Calculated properties

Crystal	Space group	System	Functional	Remark	Result	measured
K2NaNbO4	I-4, No. 82	-	DFT-PBEsol	-	lowest optical phonon at the zone centre (negative if imaginary) 84.73 cm⁻¹; mean electronic relative permittivity 2.652; long-wavelength refractive index (mean over directions) 1.629; birefringence (extraordinary less ordinary index) -0.017	-
Zn2Cd3Te5	I-4m2	-	hybrid DFT (HSE06)	-	calculated smallest direct gap 1.710 eV	Zn0.40Cd0.60Te (alloy, F-43m): band gap = 1.84 eV (film, 4.5 K, exciton photoluminescence plus binding energy)
Tl2Pb2S3	C2/m, No. 12	biaxially strained by -1% in the (001) plane	r²SCAN+rVV10+SOC	-	energy relative to the unstrained cell 1.254 meV/atom; mean in-plane stress, positive in tension -0.736 GPa	-
B3NP2	Imm2	-	MACE-MPA-0 (machine-learned potential)	-	elastic Debye temperature 887.4 K	-
ordered Cs0.25Rb0.75HSe	P1, No. 1	-	MACE-MPA-0 (machine-learned potential)	doubtful: it relaxed to a cell whose proportions differ from the given one's by over 8%	volume 30 Å³ per atom	-
TiNb2	I4/mmm	-	N12	-	volume 17 Å³ per atom	-
ordered Mg0.25Zn0.75Se	P-43m, No. 215	same cell size and shape as MgZn3S4	DFT-PBEsol	-	mean electronic relative permittivity 6.508; long-wavelength refractive index (mean over directions) 2.551; birefringence (extraordinary less ordinary index) 0.000	-
CsRb2MgBr5	Immm	-1.5% biaxial strain in the (100) plane	DFT (r2SCAN)	-	energy relative to the unstrained cell 2.040 meV/atom; mean in-plane stress, positive in tension -0.608 GPa	-
MgHfPd2	Fm-3m, No. 225	biaxially strained by +2% in the (111) plane	hybrid DFT (HSE06)	-	calculated band gap 0.0 eV	-
Y2LiSb4	P-4m2, No. 115	-	optB88-vdW	-	density of states within about 0.2 eV of the Fermi level 0.405 states/eV per atom	-
NaPtPS4	I4/mcm	at 1.5 GPa	DFT-PBEsol	-	volume 22 Å³ per atom	-
Ir2Cu2Ag	C2/m, No. 12	-	DFT (r2SCAN)	without LO-TO splitting	highest zone-center phonon frequency 225 cm⁻¹	-
SrO2	Cmcm, No. 63	uniaxially strained by -2% along [100]	DFT-PBEsol	-	volume 17 Å³ per atom	unstrained SrO2 (I4/mmm): volume = 13.76 Å³/atom (diffraction)
BaAgSeF	P4/nmm, No. 129	uniaxially strained by +1% along [100]	DFT-PBEsol	without LO-TO splitting	highest zone-center phonon frequency 261 cm⁻¹	-
RbNaTeBr6	P312, No. 149	-	PBEsol+D4	-	volume 36 Å³ per atom	-
SrCuNiP2	I-4m2	-	PET-OMat-S (machine-learned potential)	-	lowest optical phonon at the zone centre (negative if imaginary) 82.85 cm⁻¹	-